With PBE+D3, we obtain for monoclinic ordered Cd0.75Zn0.25O (#12) a volume of 12.6 Å³ per atom. Calculations on Pb2SnS2Se (P3m1) with MACE-MPA-0 (machine-learned potential) yield a volume of 27.5 Å³ per atom. Calculations on trigonal TaMoCN (#156) with SevenNet-l3i5 (machine-learned potential) yield a volume of 11.1 Å³ per atom. Experimentally, Cd (P63/mmc) has a volume of 21.59 Å³/atom (diffraction). With PET-MAD-S 1.6 (machine-learned potential), we obtain for hcp Cd (#194) a volume of 22.3 Å³ per atom.